DFT results

W substituting for Ta (W<sub>Ta</sub>) in TaBi<sub>3</sub>O<sub>7</sub> (C222<sub>1</sub>) (1 in 4) was studied in r²SCAN, where its energy of substitution equals 3.5 eV. The (10-10) surface of Nb2GaN (P63/mmc) (10.8 Å film) was studied in HSEsol (remark: doubtful: it includes the strain energy of another functional's geometry), where its surface formation energy equals 2.7 J/m2. Within DFT-LDA, Al<sub>4</sub>Ir<sub>2</sub>Mn (R-3m) is found to have a net magnetization of 0.4 μB/atom. Within HSE06+D3(BJ), a sheet of Hf4ZrSe8Te2 (Cm) (1 layer) (remark: doubtful: this k-mesh is coarse for a metal) is found to have an E<sub>vac</sub> − E<sub>VBM</sub> of 5.3 eV. A neutral Ru-on-Cu antisite (Ru<sub>Cu</sub>) in CuCoRu<sub>2</sub> (P-6m2) (36-atom cell) was studied in r²SCAN (remark: doubtful), where its total magnetization of the cell equals 14.3 μ_B. A neutral B interstitial defect (B<sub>i</sub>) in NiPt<sub>6</sub>W (P4/mmm) (32-atom cell) was studied in r²SCAN+rVV10, where its N(E) within ~0.4 eV of E<sub>F</sub> equals 0.754 states/eV per atom, its spin polarization ratio near the Fermi energy equals -21.70 %, its total magnetization of the cell equals 3.64 μ_B and its maximum local spin moment equals 0.989 μ_B. VSe (Pnma) was studied in GGA-PBEsol, where its V/N equals 15 Å³/atom. Experiment gives VSe (P63/mmc) a volume of 16.59 Å³/atom (diffraction). In<sub>2</sub>Al<sub>2</sub>PAsSb<sub>2</sub> (Amm2) was studied in r²SCAN, where its aggregate compressional wave velocity V<sub>P</sub> equals 4.650 km/s, its v<sub>t</sub> (polycrystal) equals 2.601 km/s and its θ<sub>D</sub> from elastic constants equals 283.9 K. Within HSE, the (11-20) surface of ZrNb3Al2C2 (P3m1) (4.7 Å film) is found to have a work function of 3.7 eV. Within HSE, the (10-10) face of TlAcSe<sub>2</sub> (R-3m) (13.0 Å film) is found to have an average distance from each atom to its closest neighbor of 2.995 Å, a separation of the film's two opposite outermost atomic planes of 12.36 Å and a separation of the closest pair of atoms of 2.800 Å. Ga substituting for Zn (Ga<sub>Zn</sub>) in ZnPt<sub>6</sub>Sc (P4/mmm) (1 in 4) was studied in r²SCAN, where its energy of substitution equals -0.4 eV. A neutral S interstitial (S<sub>i</sub>) in HgMgS<sub>2</sub> (I-42d) (40-atom cell) was studied in DD-r²SCANH, where its calculated widest band gap in the vicinity of the Fermi level equals 2.415 eV and its calculated energy gap between occupied and unoccupied states equals 2.415 eV. Within HISS, a neutral Cu-on-Pt antisite (Cu<sub>Pt</sub>) (site 3 of 3) in CuPt<sub>4</sub>Ca<sub>2</sub>Si<sub>3</sub> (P-4m2) (30-atom cell) is found to have a N(E) within ~0.4 eV of E<sub>F</sub> of 0.397 states/eV per atom. Co6Ga2Al4ZnIn (C2/m) was studied in PET-OMat-S (machine-learned potential), where its K<sub>0</sub> equals 141 GPa. Ru substituting for Ir (13-fold site) in Ti2Ir6B (P4/mmm) (1 in 24) was studied in GGA-PBEsol, where its energy of substitution equals 0.2 eV. The (110) surface of ScInZnSe3 (Cmcm) (7.5 Å film) was studied in optPBE-vdW, where its conduction band minimum below the vacuum level equals 3.7 eV.